Computed values

[r²SCAN] sillimanite (Al2SiO5) [Pnma], Ga substituting for Al (6-fold site), 1 in 8: unit-cell parameter a = 7.719 angstrom, b = 5.792 angstrom, unit-cell parameter c = 7.526 angstrom, ⟨d_NN⟩ (dopant site, 6-fold coordination) = 1.973 angstrom, atomic volume change ΔΩ/Ω_0 = 1.313 %
[r²SCAN] B1 Ba1 Pd4 [Pnma]: unit-cell parameter a = 6.141 angstrom, b = 5.639 angstrom, unit-cell parameter c = 12.06 angstrom, density ρ = 9.123 g/cm3, average nearest-neighbour interatomic distance = 2.294 angstrom, minimum interatomic distance = 2.087 angstrom
[r²SCAN] O8 Si3 Ti1 [P3], B substituting for Si (site 2 of 3), on 1 of 9 sublattice sites: unit-cell parameter a = 5.086 angstrom, unit-cell parameter c = 8.807 angstrom, ⟨d_NN⟩ (dopant site, 4-fold coordination) = 1.451 angstrom, atomic volume change ΔΩ/Ω_0 = -5.050 %
[r²SCAN] RbCdInBr6 [P312]: unit-cell parameter a = 7.077 angstrom, unit-cell parameter c = 7.653 angstrom, density ρ = 3.963 g/cm3, average nearest-neighbour interatomic distance = 2.792 angstrom, avg. distance from Br to its 2 NNs = 2.744 angstrom
[r²SCAN] tetragonal PdO [P42/mmc]: unit-cell parameter a = 3.056 angstrom, unit-cell parameter c = 5.373 angstrom [expt.: a = 3.03, c = 5.33 Å (X-ray and neutron diffraction)]
[r²SCAN] Hf1 O8 Sn2 Zr1 [Pm]: unit-cell parameter a = 6.031 angstrom, b = 3.463 angstrom, unit-cell parameter c = 7.185 angstrom
[r²SCAN] AlB2-type VB2 [P6/mmm]: unit-cell parameter a = 2.987 angstrom, unit-cell parameter c = 3.018 angstrom [expt.: a = 3, c = 3.05 Å (AlB2 type, approximate)]
[r²SCAN] Ga2Sn2Bi [I4/mmm]: unit-cell parameter a = 3.922 angstrom, unit-cell parameter c = 16.33 angstrom, density ρ = 7.748 g/cm3, average nearest-neighbour interatomic distance = 2.958 angstrom, minimum interatomic distance = 2.773 angstrom
[r²SCAN] Be1 Cd4 Te5 [I-4], Tl substituting for Cd, on 1 of 12 sublattice sites: unit-cell parameter a = 10.10 angstrom, unit-cell parameter c = 6.427 angstrom, ⟨d_NN⟩ (dopant site, 4-fold coordination) = 3.042 angstrom, atomic volume change ΔΩ/Ω_0 = 1.658 %
[r²SCAN] Co4PtNi3 [Pmma]: unit-cell parameter a = 8.189 angstrom, b = 5.000 angstrom, unit-cell parameter c = 4.442 angstrom
[r²SCAN] B1 SrS: unit-cell parameter a = 6.047 angstrom, density ρ = 3.596 g/cm3, average nearest-neighbour interatomic distance = 3.023 angstrom, minimum interatomic distance = 3.023 angstrom [expt.: a = 6.02 Å (cubic), density = 3.643 g/cm³]
[r²SCAN] Ca4 N4 Ti1 [P-1]: unit-cell parameter a = 5.972 angstrom, b = 6.008 angstrom, unit-cell parameter c = 8.957 angstrom [expt.: a = 5.976, b = 6.013, c = 8.988 Å (crystal structure determination, on the paper's own axes)]
[r²SCAN] Co1 Ge2 Pd1 Ti2 [Amm2], Ir substituting for Co (next to 4 Ge, 2 Pd and 6 Ti), on 1 of 6 sublattice sites: unit-cell parameter a = 7.431 angstrom, b = 11.13 angstrom, unit-cell parameter c = 6.440 angstrom, ⟨d_NN⟩ (dopant site, 12-fold coordination) = 2.777 angstrom, atomic volume change ΔΩ/Ω_0 = 0.774 %
[r²SCAN] Ag2 Ge1 Hg1 S2 Se2 [C2], Al substituting for Hg, on 1 of 4 sublattice sites: unit-cell parameter a = 13.29 angstrom, b = 5.683 angstrom, unit-cell parameter c = 5.713 angstrom, ⟨d_NN⟩ (dopant site, 4-fold coordination) = 2.370 angstrom, atomic volume change ΔΩ/Ω_0 = -0.864 %
[r²SCAN] Ag7 Al1 [P-1]: unit-cell parameter a = 5.002 angstrom, b = 5.003 angstrom, unit-cell parameter c = 5.764 angstrom
[r²SCAN] Fe1 I1 O6 Rb1 [P312]: unit-cell parameter a = 5.017 angstrom, unit-cell parameter c = 6.392 angstrom
[HSE] Cu3 La1 S3 [R-3], Sc substituting for La, on 1 of 4 sublattice sites: unit-cell parameter a = 6.790 angstrom, unit-cell parameter c = 19.53 angstrom, ⟨d_NN⟩ (dopant site, 6-fold coordination) = 2.679 angstrom, atomic volume change ΔΩ/Ω_0 = -3.184 %
[r²SCAN] Al1 Ga1 Sb2 [Pmm2]: unit-cell parameter a = 4.357 angstrom, b = 4.357 angstrom, unit-cell parameter c = 18.43 angstrom
[GGA-PBEsol] Y2IrNi3Ga4 [C222], Cu substituting for Ni (4-fold site), 1 in 9: unit-cell parameter a = 5.609 angstrom, b = 5.617 angstrom, unit-cell parameter c = 10.23 angstrom, ⟨d_NN⟩ (dopant site, 4-fold coordination) = 2.488 angstrom, atomic volume change ΔΩ/Ω_0 = 0.253 %
[GGA-PBEsol] Hf1 In4 Mg3 [C2/m]: unit-cell parameter a = 6.310 angstrom, b = 6.297 angstrom, unit-cell parameter c = 9.240 angstrom
[r²SCAN] Ge2 N8 Si1 Sn3 [R3m], C substituting for N (site 1 of 4), on 1 of 32 sublattice sites: unit-cell parameter a = 6.057 angstrom, unit-cell parameter c = 14.88 angstrom, average nearest-neighbor distance at the doped site = 1.855 angstrom, atomic volume change ΔΩ/Ω_0 = 0.504 %
[r²SCAN] Al2 B2 Ca1 O7 [R32], Sn substituting for Al, on 1 of 8 sublattice sites: unit-cell parameter a = 4.802 angstrom, unit-cell parameter c = 23.82 angstrom, ⟨d_NN⟩ (dopant site, 4-fold coordination) = 2.055 angstrom, atomic volume change ΔΩ/Ω_0 = 0.875 %
[GGA-PBEsol] LiInSi2O6 [C2/c], Sb substituting for Si, 1 in 8: unit-cell parameter a = 9.903 angstrom, b = 8.993 angstrom, unit-cell parameter c = 5.583 angstrom, ⟨d_NN⟩ (dopant site, 4-fold coordination) = 1.973 angstrom, atomic volume change ΔΩ/Ω_0 = 2.343 %
[HSE] Ca1 P1 [P-62m], Sb substituting for P (site 2 of 2), on 1 of 36 sublattice sites: unit-cell parameter a = 7.667 angstrom, unit-cell parameter c = 5.731 angstrom, average nearest-neighbor distance at the doped site = 2.579 angstrom, atomic volume change ΔΩ/Ω_0 = 0.952 %